Simulation summary

formula	symmetry	case	method	remark	result	experiment
NbTi3O8	Pmm2	N substituting for O (site 2 of 6), 1 in 16	HSE06	doubtful: it includes the strain energy of another functional's geometry	substitution energy E_sub 2.71 eV	-
(100) Zr2CoNi surface	No. 11	film thickness 9.8 Å	HSE06	-	DOS within ~0.2 eV of E_F 0.645 states/eV per atom	-
Cs2CaClI3	Immm	(010) surface, 9.1 Å film	r2SCAN+D3(BJ)	doubtful: it includes the strain energy of another functional's geometry	surface energy γ 0.21 J/m^2	-
ordered Hf0.5Zr0.25Ti0.25Se2	No. 12	isolated sheet, N = 3 layers	rVV10	-	E_vac − E_VBM 5.61 eV	-
(11-20) Co4PdNi surface	No. 187	film thickness 5.1 Å	PBEsol	-	total magnetic moment per atom 1.36 μ_B/atom	-
Sc2SbTe	No. 123	-	LDA	doubtful: it includes the strain energy of another functional's geometry	E_f -1.17 eV per atom	-
LaSc2BiO6	Pmm2	neutral F interstitial, 30-atom cell	HSE06	-	maximum host-atom displacement Δr_max 0.857 Å	-
(110) Ca5PdAu4 surface	No. 123	film thickness 10.0 Å	LDA	-	DOS within ~0.2 eV of E_F 0.564 states/eV per atom	-
ordered PtS0.5Se1.5	No. 6	isolated sheet, layer number N = 1	r2SCAN+rVV10	doubtful	E_vac − E_VBM 6.17 eV	-
scheelite-type CaMoO4	I41/a	(001) surface, 11.3 Å film	PBEsol	-	calculated minimum direct energy gap 3.316 eV	bulk CaMoO4 (tetragonal scheelite, I41/a): band gap = 3.79 eV (powder, UV-vis diffuse reflectance)
CuBSTe	I212121	-	r2SCAN+D3(BJ)	-	calculated energy band gap 1.06 eV	-
MgPb3Sn2Te6	P-1	neutral Te vacancy (next to 2 Mg, 3 Pb and 1 Sn), 36-atom cell, from the pure elements	optB86b-vdW	doubtful: it includes the strain energy of another functional's geometry	energy of formation 2.24 eV	-
orthorhombic Ba2SiO4	Pnma	Sc substituting for Ba (20-fold site), 1 in 8	r2SCAN	-	substitution energy E_sub 2.14 eV	-
low cristobalite (silica)	-	Au incorporated on the Si sublattice (Au(Si)), doped with 25% gold	HSE06	-	calculated largest gap near E_F 2.815 eV; calculated electronic gap between occupied and empty levels 0.000 eV; M_tot per cell 1 Bohr magnetons; largest local spin magnetic moment μ_spin 0.219 Bohr magnetons	undoped SiO2 (phase not stated): band gap = 9.0 eV (indirect)
Cs2GeF2Cl4	No. 139	-	rMS-RPBEl	-	calculated energy band gap 3.83 eV	-
InAlTe2S	No. 8	-	r2SCAN+D3(BJ)-ATM	-	volume per atom 29.2 A^3/atom	-